Formula  Space group  Case  Theory  Remark  Result  lab value
Mg3Ag4Al  I4/mmm  on the lattice of Mg3Pd4Al  DFT (r2SCAN)  -  D(E) averaged from about 0.2 eV below to about 0.2 eV above EF 0.199 states/eV per atom  -
Na2CuSnCl6  R3  -  PET-OMat-S (machine-learned potential)  -  elastic constant C44 6.79 GPa; VRH Poisson's ratio 0.396; polycrystalline longitudinal sound velocity 3.621 km/s; transverse wave speed cT in a polycrystalline solid 1.503 km/s; Debye temperature (elastic) 173.7 K  -
Ag3PS4  Pmn21  -  DFT (r2SCAN)  -  harmonic mean of the directional hole effective masses 0.971 m0  -
Y2AuPt3  P4mm  -  TM  doubtful  D(E) averaged from about 0.2 eV below to about 0.2 eV above EF 0.417 states/eV per atom  -
Cd3MnTe4  R3m  spins alternating (10-10) planes  DFT (r2SCAN)  -  maximum local spin moment 4.389 μ_B; E − EFM (FM-initialized reference) -40.77 meV per Mn atom  -
Zn2Cd2S2SeTe  Ama2  -  DFT-PBEsol  -  ΔHf -0.56 eV/atom  -
BaCaTi2O6  Pmm2  -  DFT (r2SCAN)  -  lowest Γ-point phonon frequency excluding acoustic modes (imaginary reported as negative) -51.63 1/cm  -
Ir3Pt4  Imm2  -  SevenNet-0 (machine-learned potential)  -  bulk modulus B0 267 GPa  -
TiCu3Al8  C222  at 12 GPa  PET-MAD-S 1.6 (machine-learned potential)  -  average volume per atom 14.1 Å^3/atom  -
LiCuHgSiS4  I-4  -  SCAN  doubtful: it includes the strain energy of another functional's geometry  ΔHf -0.76 eV/atom  -
Ni3AuSn2  P6/mmm  -  hybrid DFT (HSE06)  -  calculated VBM–CBM gap 0.00 eV  -
LaMn2GeSi  I4mm  -  PET-OMat-S (machine-learned potential)  -  elastic constant C44 81.52 GPa; VRH Poisson's ratio 0.256; polycrystalline longitudinal sound velocity 5.221 km/s; transverse wave speed cT in a polycrystalline solid 2.990 km/s; Debye temperature (elastic) 380.2 K  -
Sc3SbSe2Te4  Pm  -  MACE-MPA-0+D3(BJ) (machine-learned potential)  -  average volume per atom 27.4 Å^3/atom  -
Sc2SbS  R-3m  on the lattice of Sc2BiS  WC  -  D(E) averaged from about 0.2 eV below to about 0.2 eV above EF 0.501 states/eV per atom; Fermi velocity averaged over the Fermi surface 4.442 10⁵ m/s  -
FeRu4In5  P4/mmm  -  MS-PBEl  -  average volume per atom 16.4 Å^3/atom  -
PbBeZn2S4  P3m1  on the lattice of PbBeZn2Se4  r2SCANh  -  calculated smallest direct gap 1.787 eV  -
B4 magnesium selenide  -  -2.25% uniaxial strain along [11-20]  TASK  -  harmonic mean of the directional hole effective masses 0.867 m0  -
SnSiO4  P312  -3% biaxial strain in the (0001) plane  mBJ  -  calculated VBM–CBM gap 4.28 eV  -
bismuth oxyselenide (Bi2O2Se)  I4/mmm  -  HISS+SOC  -  electron effective mass m* 0.21 m0  electron mass = 0.17 m_e (tetragonal anti-ThCr2Si2 type, single crystal, in the basal plane, Shubnikov-de Haas)
Si5Ge3Sn2  Cm  +1.5% uniaxial strain along [001]  GFN1-xTB (tight binding)  -  average volume per atom 24.4 Å^3/atom  -
Zr3S2Se2Te2  P3m1  P3m1 order with 33% unlike pairs  r2SCAN+D3(BJ)  -  D(E) averaged from about 0.4 eV below to about 0.4 eV above EF 0.238 states/eV per atom  -
Mg2NiLi  Fm-3m  -  DFT-PBEsol  -  D(E) averaged from about 0.2 eV below to about 0.2 eV above EF 0.477 states/eV per atom; Fermi velocity averaged over the Fermi surface 6.528 10⁵ m/s; modulus of rigidity (Hill average) 32.75 GPa; Young's modulus E in the Hill approximation 82.53 GPa; elastic constant C11 83.87 GPa; elastic constant C12 43.99 GPa  -
Ti3Ni3PtBi4  Cm  -  SevenNet-0 (machine-learned potential)  -  ΔHf -0.35 eV/atom  -
MnIr2Ge  Fm-3m  -  DFT-PBEsol  -  net spin moment 1.24 μB/atom  -